When rhombohedral Na2LiAu3C6 [R32] is calculated with PET-OMat-S+D3(BJ) (machine-learned potential), the mean atomic volume is 19 Å3/atom. We ran DFT-PBEsol on hexagonal Hf2BiN [P63/mmc] and found that its mean atomic volume is 17 Å3/atom. We ran PET-OMat-S (machine-learned potential) on tetragonal Pd2Si [P4/nmm] and found that its mean atomic volume is 15 Å3/atom. When Pd2Si (P-62m) is measured, the volume is 13.94 Å³/atom (diffraction). We ran r²SCAN+D4 on rhombohedral In4GaAs4Sb [R3m] and found that its mean atomic volume is 28 Å3/atom. We ran HISS on monoclinic GeSi3 [P2/m] and found that its mean atomic volume is 20 Å3/atom. When cubic BaLu2Se4 [Fd-3m] is calculated with DFT-HSE06, the mean atomic volume is 33 Å3/atom. In experiments on BaLu2Se4 (Pnma), the volume is 27.54 Å³/atom (293 K, diffraction). We ran HISS on tetragonal CGe2Si5 [I-42m] and found that its mean atomic volume is 17 Å3/atom. When ZnTeO4 [P2/c] (+3.6% biaxial strain in the (010) plane) is calculated with r²SCAN+D3(BJ)-ATM+SOC, the mean atomic volume is 12 Å3/atom. When Hf2SnPtS8 [P3m1] is calculated with r²SCAN+rVV10, the mean atomic volume is 22 Å3/atom. When orthorhombic VAg4 [Fmmm] is calculated with DFT-HSE06, the mean atomic volume is 17 Å3/atom. We ran MACE-MPA-0 (machine-learned potential) on orthorhombic Sc2ZrN3 [Immm] and found that its mean atomic volume is 12 Å3/atom. We ran DFT-PBEsol on monoclinic CoAlSi [P21/m] and found that its mean atomic volume is 13 Å3/atom.